PBE predicts that a nanosheet of BiSbS3 has a VBM depth below vacuum of 5.97 eV. r²SCAN+rVV10 gives Zr3NbMo2N6 (Cm) ((010) biaxial strain, ε = +1%) a D(E) averaged from about 0.4 eV below to about 0.4 eV above EF of 0.244 states/eV per atom. PBE gives a nanosheet of SnSSe an enthalpy of formation of -0.36 eV/atom. r2SCAN predicts that La2Ag3Cu3Al4 (Amm2) has a length of lattice vector a of 8.660 Å, a unit-cell edge length b of 5.418 Å, a unit-cell edge length c of 9.485 Å, a ρ_calc of 6.716 g cm⁻³, a ⟨dNN⟩ of 2.704 Å and a shortest Ag nearest-neighbour distance of 2.657 Å. GLLB-SC gives MgZnSeTe (R3m) a theoretical band gap Eg of 2.87 eV. PET-OMat-S (machine-learned potential) gives Li2Be2CTe (P4mm) (remark: doubtful: it relaxed to a cell whose proportions differ from the given one's by over 8%) an enthalpy of formation of -0.10 eV/atom. PBE+D3(BJ) predicts that SnAl2GeO6 (R3) ((0001) biaxial strain, ε = +2.4%) has a harmonic average of the effective mass of holes over crystal directions of 1.607 m_0. PBEsol gives ZnIn2Se4 (I-4) (+2% biaxial strain in the (001) plane, other dimensions held) (remark: without LO-TO splitting) an ω_max(Γ) of 204 cm-1. RPBE gives zinc-blende TaC a volume per atom of 14.3 Å^3/atom. Experiment gives TaC (Fm-3m) a volume of 11.04 Å³/atom (diffraction). CHGNet 0.3.0 (machine-learned potential) predicts that MgHfO3 (Pm-3m) (remark: without LO-TO splitting) has an ω_max(Γ) of 669 cm-1. PBEsol predicts that tetragonal SrTiO3 (I4/mcm) (remark: doubtful) has a lowest ω_opt(Γ) (< 0 if imaginary) of -66.13 cm-1. PBE gives LaB2 (P6/mmm) ((11-20) biaxial strain, ε = -1.5%) (remark: without LO-TO splitting) an ω_max(Γ) of 600 cm-1. PET-MAD-S 1.6 (machine-learned potential) gives ZrC (P63/mmc) a volume per atom of 13.1 Å^3/atom. Experiment gives ZrC (Fm-3m) a volume of 12.98 Å³/atom (298 K, diffraction). rev-vdW-DF2 predicts that InPO3 (R3m) has a volume per atom of 11.9 Å^3/atom. PW91 gives HfV3O8 (Pm) a net spin moment of 0.25 Bohr magnetons per atom. PET-OMAD-S (machine-learned potential) predicts that Hf2ZrNbN4 (Cmmm) (remark: without LO-TO splitting) has an ω_max(Γ) of 560 cm-1.